DFT results

revTPSS run on AsGaP2Sb2 (I4mm) finished: density of states within about 0.2 eV of the Fermi level = 0.263 states/eV per atom
AM05 run on Br6CdK2Sn (R3) finished: formation energy = -1.3 eV/atom
DFT-HSE06 run on rock-salt barium sulfide finished: calculated band gap = 3.1 eV; vs experimental value: band gap 3.8 eV (rock salt, indirect)
DFT-HSE06 run on Fe3Si (Fm-3m), -4.5% uniaxial strain along [111] (remark: doubtful) finished: volume = 12 Å³/atom; vs experimental value: unstrained Fe3Si (Fm-3m): volume 11.34 Å³/atom (diffraction)
DFT-PBEsol run on Pt6FeCo5 (Immm) finished: density = 15.96 g/cm³, mean distance to the nearest neighbour = 2.567 Å, lattice constant a = 4.419 Å, lattice constant b = 5.384 Å, lattice constant c = 13.30 Å, mean distance from the Pt site to its 8 nearest neighbours = 2.591 Å
DFT (LDA) run on TaSi2 (Pnma) finished: density of states within about 0.4 eV of the Fermi level = 0.442 states/eV per atom
PET-OMat-S (machine-learned potential) run on L12 Ir3Sc (Pm-3m) finished: longitudinal speed of sound in a polycrystal = 4.631 km/s, transverse speed of sound in a polycrystal = 2.512 km/s, elastic Debye temperature = 335.7 K
r2SCAN+SOC run on HfCuGa2 (Cmcm) finished: density of states within about 0.2 eV of the Fermi level = 0.437 states/eV per atom
BEEF-vdW run on CdHg2Te3 (P-3m1), on the lattice of Hg2ZnTe3 finished: density of states within about 0.2 eV of the Fermi level = 0.562 states/eV per atom
DFT (LDA) run on Fe3Ni5Pt2 (P4/mmm) finished: formation energy = 0.0 eV/atom
DFT-PBEsol run on NaIn3As2Se2 (P-4m2) finished: bulk modulus = 40 GPa
EAM (force field) run on AgAu4Pd (F-43m) finished: lowest optical phonon at the zone centre (negative if imaginary) = -38.28 cm⁻¹